formula & symmetry & system & theory & remark & result & measured \\
\hline
orthorhombic CdHg$_{4}$Te$_{5}$ & Imm2, No. 44 & - & Stillinger-Weber (force field) & without LO-TO splitting & highest zone-center phonon 192 cm-1 & Hg0.8Cd0.2Te (alloy, F-43m): highest zone-centre phonon 153.7 cm⁻¹ (film, 30 K, far-infrared reflectivity) \\
rhombohedral La$_{2}$NP & R$\bar{3}$m, No. 166 & - & PBEsol & doubtful & density of states within about 0.2 eV of the Fermi level 0.128 states/eV per atom & - \\
monoclinic GeSn$_{2}$N$_{4}$ & Pm, No. 6 & - & r2SCAN+rVV10 & - & calculated band gap 0.67 eV & - \\
tetragonal CuCo$_{2}$ & I4/mcm, No. 140 & at 12 GPa & LDA & - & density of states within about 0.2 eV of the Fermi level 1.149 states/eV per atom; spin polarisation near the Fermi level -70.54 %; largest spin moment on one atom 1.583 μB & - \\
Mo3ReS8 & Imm2 & -0.5% biaxial strain in the (010) plane & PBE+D3(BJ) & - & longest distance from Re to its first shell of neighbours 2.403 Å; strain normal to the (010) plane 0.220 % & - \\
lonsdaleite (carbon) & - & -1% biaxial strain in the (0001) plane & PBEsol & - & volume 5.5 Å³/atom & unstrained C (P63/mmc): volume 5.66 Å³/atom (diffraction) \\
Zr2Ni & I4/mcm & +1.2% biaxial strain in the (001) plane & LDA & - & volume 17.4 Å³/atom & unstrained Zr2Ni (I4/mcm): volume 18.32 Å³/atom (diffraction) \\
diarsenic trisulfide (As$_{2}$S$_{3}$) & - & isolated sheet, +1% uniaxial strain in its plane, at right angles to a shortest lattice vector & PBE+D3(BJ) & - & electron affinity 3.42 eV & - \\
3C-SiC & F-43m & - & r2SCAN+rVV10 & without LO-TO splitting & highest zone-center phonon 801 cm-1 & highest zone-centre phonon 797.5 cm⁻¹ (3C (zinc blende), 292 K, FTIR reflectance) \\
monoclinic PdPt$_{3}$GeSi$_{3}$ & Pm, No. 6 & -0.5% biaxial strain in the (010) plane & PBEsol & - & volume 15.1 Å³/atom & - \\
MgSnO2 & P4mm & at 2 GPa & HSE06@PBE & - & calculated band gap 1.88 eV & - \\
Ba2FeNbO6 & P4/mmm & +1.2% uniaxial strain along [001] & PET-OMat-S (machine-learned potential) & not the ground state & energy relative to the unstrained cell 0.932 meV/atom; uniaxial stress, positive in tension 1.751 GPa & - \\
orthorhombic NiCoHfY & Pmc2$_{1}$, No. 26 & +0.8% uniaxial strain along [100] & PBEsol & - & volume 17.0 Å³/atom & - \\
monoclinic TiHfSi$_{2}$ & P2$_{1}$/m, No. 11 & - & PBEsol & - & volume 15.7 Å³/atom & - \\
α-quartz germanium oxide & - & - & LDA & - & volume 12.8 Å³/atom & volume 13.53 Å³/atom (diffraction) \\
orthorhombic NaGe$_{2}$N$_{3}$ & Cmc2$_{1}$, No. 36 & -2.25% uniaxial strain along [010] & PBE & - & energy relative to the unstrained cell 3.905 meV/atom; uniaxial stress, positive in tension -4.396 GPa & - \\
Ta$_{3}$S$_{5}$Te & - & isolated sheet, +1% biaxial strain in its plane & PET-OMat-S (machine-learned potential) & - & energy relative to the unstrained cell 2.053 meV/atom; mean in-plane stress, positive in tension 0.941 N/m & - \\
α-germanium monotelluride & - & at 1 GPa & optB88-vdW & - & volume 27.7 Å³/atom & GeTe (Fm-3m) at ambient pressure: volume 27.27 Å³/atom (diffraction) \\
rhombohedral BiGaPt$_{2}$Mn$_{2}$ & R3m, No. 160 & no spin & PBE & - & density of states within about 0.4 eV of the Fermi level 1.937 states/eV per atom; energy relative to the ferromagnetic start 1505 meV per Mn atom & - \\
RuPd2Co3Si3 & Amm2 & +2.25% shear strain between [001] and [100] & LDA & - & magnetic moment 0.07 μB/atom & - \\
cubic lead titanium oxide & - & - & PBEsol & - & volume 12.1 Å³/atom & PbTiO3 (P4mm): volume 12.66 Å³/atom (90 K, diffraction) \\
rhombohedral WSTe & R3m, No. 160 & +1% biaxial strain in the (0001) plane & r2SCAN+rVV10 & - & volume 21.8 Å³/atom & - \\
tetragonal Au$_{2}$MnBa & P4/mmm, No. 123 & - & PBEsol & - & lattice constant a 3.430 Å; lattice constant c 7.469 Å; density 11.07 g/cm³; mean distance to the nearest neighbour 2.927 Å & - \\
orthorhombic Nb$_{3}$Zr & Cmmm, No. 65 & +2.4% biaxial strain in the (001) plane & PBEsol+SOC & - & density of states within about 0.2 eV of the Fermi level 1.559 states/eV per atom; mean Fermi velocity 3.521 10⁵ m/s & - \\
cubic TaCu & Pm$\bar{3}$m, No. 221 & - & EAM (force field) & - & volume 14.5 Å³/atom & - \\
rhombohedral NiPt$_{3}$Hf$_{4}$Ge$_{4}$ & R3m, No. 160 & on the lattice of Ti4Pt3NiGe4 & PBEsol & - & hole mass (harmonic mean over directions) 0.715 m_e & - \\
orthorhombic HgInO & Cmme, No. 67 & - & LDA & - & density of states within about 0.4 eV of the Fermi level 0.356 states/eV per atom & - \\
In4TiAlAs5P & Cm & - & PBE & - & formation energy -0.25 eV/atom & - \\
orthorhombic AlYGe & Cmcm, No. 63 & - & TPSS & - & density of states within about 0.2 eV of the Fermi level 0.258 states/eV per atom & - \\
rhombohedral PdTi & R$\bar{3}$m, No. 166 & - & r2SCAN & - & volume 15.7 Å³/atom & PdTi (Pm-3m): volume 16.08 Å³/atom (diffraction) \\
CuPt-type AlInP$_{2}$ & - & - & GFN1-xTB (tight binding) & - & volume 23.8 Å³/atom & - \\
monoclinic TiSn$_{2}$Pb$_{3}$O$_{9}$ & Pm, No. 6 & +1.6% biaxial strain in the (001) plane, other dimensions held & PBEsol & doubtful & hole mass (harmonic mean over directions) 0.927 m_e & - \\